First-principles data

B2 NiAl (space group Pm$\bar{3}$m, no. 221) by LDA -> volume 11 Å³/atom; vs measured: volume 11.96 Å³/atom (diffraction)
NbWS4 (space group P-6m2) by PBE+D3(BJ) -> volume 18 Å³/atom
Cd$_3$Zn$_2$S$_3$Se$_2$ (space group R3m, no. 160) by PET-OMAD-S (machine-learned potential) -> volume 24 Å³/atom
luzonite-type In$_{0.25}$Ga$_{0.75}$P (space group P$\bar{4}$3m, no. 215) by PBE -> volume 22 Å³/atom
BaPd2PSb (space group P4mm) by SCAN -> volume 23 Å³/atom
Sc$_2$TaNbN$_4$ (space group P$\bar{6}$m2, no. 187), P-6m2 order with 20% unlike pairs by PBE -> volume 11 Å³/atom
MnFeCo$_3$Ni$_3$ (space group P4mm, no. 99) by PET-OMat-S (machine-learned potential) -> volume 11 Å³/atom
Sr2RuZrO6 (space group I4/m) by PBE -> volume 13 Å³/atom
FePO$_3$ (space group R3m, no. 160) by PBEsol -> volume 13 Å³/atom
Ga$_2$Al$_3$P$_4$As (space group R3m, no. 160) by GFN1-xTB (tight binding) -> volume 22 Å³/atom
cubic PbHfO$_3$ (space group Pm$\bar{3}$m, no. 221), started as Pm-3m by SevenNet-0 (machine-learned potential) -> volume 14 Å³/atom; vs measured: PbHfO3 (Pbam): volume 13.97 Å³/atom (diffraction)
NbMo$_3$Se$_8$ (space group Pmm2, no. 25), -0.75% biaxial strain in the (001) plane by GFN1-xTB (tight binding) (remark: doubtful: it relaxed to a cell whose proportions differ from the given one's by over 8%) -> volume 19 Å³/atom
Pt3Al (space group Pm-3m) by PBE -> volume 15 Å³/atom
ordered Hf$_{0.5}$Ti$_{0.5}$O$_2$ (space group P2$_1$/m, no. 11) by PBEsol -> volume 11 Å³/atom
GaInAsN (space group R3m, no. 160) by PBE -> volume 20 Å³/atom
GdCu$_6$Zn$_2$In$_4$ (space group Immm, no. 71) by PBE+U -> volume 17 Å³/atom
ordered Si$_{0.5}$Ge$_{0.5}$ (space group Pm, no. 6) by GFN1-xTB (tight binding) -> volume 23 Å³/atom
Hf2VN3 (space group P2/m) by MACE-MPA-0 (machine-learned potential) -> volume 11 Å³/atom
Ag$_2$Nb$_2$O$_3$Se$_3$ (space group R3, no. 146) by SevenNet-l3i5 (machine-learned potential) -> volume 19 Å³/atom
RhNi2Ag (space group P3m1) by PW91 -> volume 14 Å³/atom
GeSi$_4$C$_4$Sn (space group R3m, no. 160), +1.6% biaxial strain in the (0001) plane by revPBE+D3(BJ) -> volume 13 Å³/atom
ZnCdSn$_2$O$_6$ (space group Cm, no. 8) by PBE -> volume 14 Å³/atom
LiHV$_2$O$_6$ (space group R3, no. 146) by PET-MAD-S 1.6 (machine-learned potential) -> volume 9 Å³/atom
alpha-quartz SiO2 (space group P3221) by WC -> volume 12 Å³/atom; vs measured: volume 12.54 Å³/atom (diffraction)
Zr$_6$BiSb (space group P$\bar{6}$m2, no. 187) by PBE -> volume 23 Å³/atom
Mg2CoRhNi4C2 (space group I4/mmm) by PET-OMat-S (machine-learned potential) -> volume 11 Å³/atom
ordered Ge$_{0.25}$Si$_{0.75}$O$_2$ (space group Cmmm, no. 65), +1.5% biaxial strain in the (001) plane by PBEsol -> volume 8 Å³/atom
wurtzite ZnTe by Stillinger-Weber (force field) -> volume 28 Å³/atom; vs measured: volume 27.59 Å³/atom (diffraction)
RuIrSi$_4$ (space group R$\bar{3}$m, no. 166) by PBE -> volume 16 Å³/atom
TiTa (space group Pmmn, no. 59) by PBEsol -> volume 17 Å³/atom
Mg2Zn3O5 (space group Imm2), -0.5% biaxial strain in the (010) plane by MACE-MPA-0+D3(BJ) (machine-learned potential) -> volume 12 Å³/atom
ZrTi$_2$SnS$_8$ (space group P2, no. 3) by rev-vdW-DF2 -> volume 21 Å³/atom